First-principles data

ZnMoTeO6 (P21212) by HSE06 -> calculated smallest valence-to-conduction band separation at the same k-point 4.33 eV, calculated fundamental gap including spin–orbit effects 4.17 eV
Pb2GaCl7 (P31m) by HSE06 -> calculated smallest valence-to-conduction band separation at the same k-point 4.40 eV
CsIrO2 (R-3m) by HSE06 -> calculated smallest valence-to-conduction band separation at the same k-point 3.39 eV
BeIF (Cmc21) by HSE06+D3 -> calculated smallest valence-to-conduction band separation at the same k-point 6.13 eV, theoretical density 3.88 g/cm³, energy above the lowest-energy combination of other phases 28 meV per atom
MgGe(BO3)2 (P-31c) by HSE06 -> calculated smallest valence-to-conduction band separation at the same k-point 5.97 eV
Rb2TlMgF6 (Fm-3m) by r2SCAN+U -> calculated smallest valence-to-conduction band separation at the same k-point 0.66 eV
SiPH6I (Cm) by HSE06 -> calculated smallest valence-to-conduction band separation at the same k-point 5.48 eV
m-LiMnO2 by PBE -> calculated smallest valence-to-conduction band separation at the same k-point 1.56 eV
Li2Au4S3 (I-42m) by HSE06 -> calculated smallest valence-to-conduction band separation at the same k-point 2.20 eV
NiWF6 (R-3) by r2SCAN+U -> calculated smallest valence-to-conduction band separation at the same k-point 2.38 eV
cubic perovskite RbGeBr3 by HSE06 -> calculated smallest valence-to-conduction band separation at the same k-point 0.74 eV
TlLaCd2S4 (R-3m) by HSE06 -> calculated smallest valence-to-conduction band separation at the same k-point 1.93 eV
Tl3ScF6 (Cc) by HSE06 -> calculated smallest valence-to-conduction band separation at the same k-point 4.74 eV
ZnAl2Te4 (I-42m) by HSE06 -> calculated smallest valence-to-conduction band separation at the same k-point 2.25 eV
K2NiCl6 (Fm-3m) by r2SCAN+rVV10 -> calculated smallest valence-to-conduction band separation at the same k-point 0.60 eV
KAuSe2 (Immm) by HSE06 -> calculated smallest valence-to-conduction band separation at the same k-point 1.38 eV
Pb2ZrTiO6 (I4mm) by HSE06 -> calculated smallest valence-to-conduction band separation at the same k-point 3.80 eV
SrLuAlO4 (I4mm) by HSE06 -> calculated smallest valence-to-conduction band separation at the same k-point 5.87 eV
HgAuSBr (Pmma) by HSE06+D3 -> calculated smallest valence-to-conduction band separation at the same k-point 1.57 eV, theoretical density 7.71 g/cm³, energy above the lowest-energy combination of other phases 111 meV per atom
Cs2NaP (P63/mmc) by r2SCAN+rVV10 -> calculated smallest valence-to-conduction band separation at the same k-point 0.89 eV
ScSBr (P3m1) by HSE06 -> calculated smallest valence-to-conduction band separation at the same k-point 4.01 eV
LiBaBr3 (Cmcm) by HSE06 -> calculated smallest valence-to-conduction band separation at the same k-point 5.48 eV
As2SeS (P21) by HSE06 -> calculated smallest valence-to-conduction band separation at the same k-point 1.38 eV
Cs3SrTlSn3 (C2/m) by HSE06 -> calculated smallest valence-to-conduction band separation at the same k-point 1.31 eV
Li2PdF6 (Pnnm) by r2SCAN+rVV10 -> calculated smallest valence-to-conduction band separation at the same k-point 2.50 eV
BaNi2V2O8 (R-3) by r2SCAN -> calculated smallest valence-to-conduction band separation at the same k-point 2.30 eV
Nd3HO4 (Pmma) by HSE06 (remark: 4f levels left out) -> calculated smallest valence-to-conduction band separation at the same k-point 3.52 eV
ZrIr2H7 (C2) by r2SCAN -> calculated smallest valence-to-conduction band separation at the same k-point 0.77 eV
LiNdO2 (R-3m) by HSE06 (remark: 4f levels left out) -> calculated smallest valence-to-conduction band separation at the same k-point 5.79 eV
InTaO3 (Pm-3m) by HSE06 -> calculated smallest valence-to-conduction band separation at the same k-point 0.45 eV
LaOI (P4/nmm) by HSE06 -> calculated smallest valence-to-conduction band separation at the same k-point 4.70 eV [experiment: optical gap 4.82 eV (powder, diffuse reflectance edge)]
MnUO4 (R-3m) by r2SCAN+U -> calculated smallest valence-to-conduction band separation at the same k-point 1.46 eV